1. GeSc2Se2Te2 [I-4m2], -0.8% biaxial strain in the (001) plane: r2SCAN cell length a 5.626 Å, c-axis length 11.60 Å, density 5.207 g/cc, ⟨d_NN⟩ 2.787 Å, shortest Te–X distance (X in the first shell) 2.813 Å, longest center-to-vertex distance in the Te coordination polyhedron 2.946 Å
2. La2Bi [I4/mmm], biaxial ε_∥ = +2.25%, (001) plane: PBEsol cell length a 4.728 Å, c-axis length 18.07 Å, density 8.006 g/cc, ⟨d_NN⟩ 3.335 Å, shortest Bi–X distance (X in the first shell) 3.331 Å, longest center-to-vertex distance in the Bi coordination polyhedron 3.442 Å
3. Si4CSn3 [Pm], +3% uniaxial strain parallel to [010]: r2SCAN cell length a 5.603 Å, lattice parameter b 3.985 Å, c-axis length 7.963 Å, density 4.487 g/cc, ⟨d_NN⟩ 2.245 Å, shortest Sn–X distance (X in the first shell) 2.262 Å
4. YNb [Cm]: PBE cell length a 9.317 Å, lattice parameter b 6.008 Å, c-axis length 6.043 Å, density 6.137 g/cc, ⟨d_NN⟩ 2.903 Å, β (conventional cell) 119.2 °
5. layered perovskite Sr2MoO4, -2.4% uniaxial strain parallel to [110]: PBEsol cell length a 3.854 Å, c-axis length 12.85 Å, density 5.834 g/cc, ⟨d_NN⟩ 2.114 Å, shortest Mo–X distance (X in the first shell) 1.927 Å, longest center-to-vertex distance in the Mo coordination polyhedron 2.103 Å; vs expt.: unstrained Sr2MoO4 (K2MgF4 type, I4/mmm): a = 3.92, c = 12.84 Å
6. K2AgBiI6 [Fm-3m], under 2 GPa pressure: PBE cell length a 11.80 Å, density 4.676 g/cc, ⟨d_NN⟩ 3.155 Å
7. FeVCrO4 [Imma]: PBE+U cell length a 6.113 Å, lattice parameter b 6.140 Å, c-axis length 8.415 Å
8. CoWP [Pnma], +1% uniaxial strain parallel to [010]: PBEsol cell length a 5.711 Å, lattice parameter b 3.748 Å, c-axis length 6.673 Å, density 12.73 g/cc, ⟨d_NN⟩ 2.230 Å, shortest Co–X distance (X in the first shell) 2.163 Å
9. GaAlB2N4 [Cm], +3% uniaxial strain parallel to [001]: PBEsol cell length a 10.54 Å, lattice parameter b 2.810 Å, c-axis length 5.165 Å, density 4.308 g/cc, ⟨d_NN⟩ 1.670 Å, shortest B–X distance (X in the first shell) 1.534 Å
10. SnBiSbS4 [I-4m2], at 1 GPa: PBE cell length a 5.637 Å, c-axis length 11.19 Å, density 5.396 g/cc, ⟨d_NN⟩ 2.770 Å, shortest S–X distance (X in the first shell) 2.715 Å, longest center-to-vertex distance in the S coordination polyhedron 2.880 Å
11. TiGe2TaO6 [Fm-3m], under 4 GPa pressure: PBEsol cell length a 7.783 Å, density 6.623 g/cc, ⟨d_NN⟩ 2.097 Å, shortest Ta–X distance (X in the first shell) 1.963 Å, longest center-to-vertex distance in the Ta coordination polyhedron 1.963 Å, relative change in volume ΔV/V_0 -1.889 %
12. GaBN2 [P-62m]: r²SCAN+rVV10 cell length a 4.928 Å, c-axis length 6.408 Å, density 4.013 g/cc, ⟨d_NN⟩ 1.559 Å
13. C5Si [P3m1], biaxial ε_∥ = +1.5%, (0001) plane: PBEsol cell length a 2.756 Å, c-axis length 6.734 Å, density 3.305 g/cc, ⟨d_NN⟩ 1.591 Å, shortest C–X distance (X in the first shell) 1.527 Å, longest center-to-vertex distance in the C coordination polyhedron 1.672 Å
14. LaSc [P4/mmm], -1% biaxial strain in the (001) plane: PBEsol cell length a 3.582 Å, c-axis length 4.431 Å, density 5.371 g/cc, ⟨d_NN⟩ 3.365 Å, shortest La–X distance (X in the first shell) 3.365 Å, longest center-to-vertex distance in the La coordination polyhedron 3.582 Å
15. AlB2-type scandium diboride, under 12 GPa pressure: PBE cell length a 3.091 Å, c-axis length 3.449 Å, density 3.873 g/cc, ⟨d_NN⟩ 2.017 Å, shortest Sc–X distance (X in the first shell) 2.482 Å, longest center-to-vertex distance in the Sc coordination polyhedron 2.482 Å; vs expt.: ScB2 (P6/mmm) at ambient pressure: a = 3.15, c = 3.52 Å (diffraction); ScB2 (hexagonal, P6/mmm) at ambient pressure: density 3.67 g/cm³ (theoretical density)
16. NaSrP [P-62m], biaxial ε_∥ = -0.5%, (0001) plane: PBE cell length a 7.661 Å, c-axis length 4.508 Å, density 3.079 g/cc, ⟨d_NN⟩ 3.014 Å, shortest Na–X distance (X in the first shell) 2.918 Å, longest center-to-vertex distance in the Na coordination polyhedron 3.564 Å
17. WMoMnB2 [Cmmm], biaxial ε_∥ = -0.75%, (001) plane: PBEsol cell length a 8.053 Å, lattice parameter b 8.068 Å, c-axis length 3.167 Å, density 11.50 g/cc, ⟨d_NN⟩ 2.119 Å, shortest Mo–X distance (X in the first shell) 2.302 Å
18. NiAs-type PtSb [P63/mmc]: PBE cell length a 4.222 Å, c-axis length 5.543 Å, density 12.30 g/cc, ⟨d_NN⟩ 2.788 Å; vs expt.: a = 4.13, c = 5.472 Å (NiAs type)
19. Cu6Al5 [C2/c], biaxial ε_∥ = +2%, (001) plane: PBEsol cell length a 10.71 Å, lattice parameter b 6.834 Å, c-axis length 8.873 Å, density 5.394 g/cc, ⟨d_NN⟩ 2.452 Å, shortest Cu–X distance (X in the first shell) 2.431 Å
20. BaSrHf2O6 [P4/mmm], under 4.5 GPa pressure: r2SCAN (remark: doubtful) cell length a 5.802 Å, c-axis length 4.100 Å, ⟨d_NN⟩ 2.219 Å, average nearest-neighbor distance at the 6-coordinate Hf site 2.051 Å
21. aluminum orthoniobate [Cmmm], +2% uniaxial strain parallel to [001]: LDA cell length a 6.324 Å, lattice parameter b 6.383 Å, c-axis length 3.020 Å, density 5.010 g/cc, ⟨d_NN⟩ 1.923 Å, shortest Nb–X distance (X in the first shell) 1.948 Å
22. CsLuC2O6 [C2/c], +2% uniaxial strain parallel to [100]: r2SCAN cell length a 9.185 Å, lattice parameter b 9.630 Å, c-axis length 7.619 Å, density 4.632 g/cc, ⟨d_NN⟩ 1.549 Å, shortest O–X distance (X in the first shell) 1.286 Å
23. Na2MgC2O6 [R-3], under 2.5 GPa pressure: PBE cell length a 4.951 Å, c-axis length 16.28 Å, density 2.743 g/cc, ⟨d_NN⟩ 1.555 Å, shortest Na–X distance (X in the first shell) 2.322 Å, longest center-to-vertex distance in the Na coordination polyhedron 2.322 Å; vs expt.: Na2MgC2O6 (R-3) at ambient pressure: a = 4.939, c = 16.382 Å (single crystal, synchrotron single-crystal XRD), density 2.729 g/cm³ (288 K)
24. BiSb3Te6 [R3m]: PBE+D3(BJ) cell length a 4.304 Å, c-axis length 59.72 Å, density 6.967 g/cc, ⟨d_NN⟩ 3.049 Å, shortest Bi–X distance (X in the first shell) 3.060 Å, longest center-to-vertex distance in the Bi coordination polyhedron 3.230 Å
25. Co3Zn6Al4 [P6_3/mmc]: PBE cell length a 7.323 Å, c-axis length 7.786 Å
26. PtH4 [I41md], -1% biaxial strain in the (001) plane: PBEsol cell length a 5.217 Å, c-axis length 5.663 Å, density 8.580 g/cc, ⟨d_NN⟩ 1.613 Å, shortest Pt–X distance (X in the first shell) 1.562 Å, longest center-to-vertex distance in the Pt coordination polyhedron 1.839 Å
27. ScAl3C3 [P63/mmc]: PBEsol cell length a 3.345 Å, c-axis length 16.64 Å, density 3.335 g/cc, ⟨d_NN⟩ 2.060 Å; vs expt.: a = 3.355, c = 16.776 Å
28. InGaAl4N6 [P3m1], +1.6% biaxial strain in the (11-20) plane: PBEsol cell length a 3.216 Å, c-axis length 15.81 Å, density 4.472 g/cc, ⟨d_NN⟩ 1.930 Å, shortest Al–X distance (X in the first shell) 1.892 Å, longest center-to-vertex distance in the Al coordination polyhedron 1.949 Å
29. delta′-niobium(III) nitride, biaxial ε_∥ = +0.8%, (0001) plane: PBEsol cell length a 2.981 Å, c-axis length 5.480 Å, density 8.418 g/cc, ⟨d_NN⟩ 2.200 Å, shortest N–X distance (X in the first shell) 2.200 Å, longest center-to-vertex distance in the N coordination polyhedron 2.200 Å; vs expt.: unstrained NbN (NaCl type, Fm-3m): density 8.4 g/cm³; unstrained NbN (δ', P63/mmc): a = 2.97, c = 5.55 Å
30. NbTiS4 [P-6m2]: r²SCAN+D3(BJ) cell length a 3.332 Å, c-axis length 12.09 Å, density 3.845 g/cc, ⟨d_NN⟩ 2.453 Å, shortest Ti–X distance (X in the first shell) 2.434 Å, longest center-to-vertex distance in the Ti coordination polyhedron 2.434 Å
31. SnZnS2 [P-6m2], under 1 GPa pressure: rev-vdW-DF2 cell length a 3.808 Å, c-axis length 16.59 Å, density 3.955 g/cc, ⟨d_NN⟩ 2.432 Å, shortest S–X distance (X in the first shell) 2.234 Å, longest center-to-vertex distance in the S coordination polyhedron 2.689 Å
32. CuPt-ordered Ga2PAs [R3m]: PBE cell length a 3.978 Å, c-axis length 19.50 Å, density 4.572 g/cc, ⟨d_NN⟩ 2.412 Å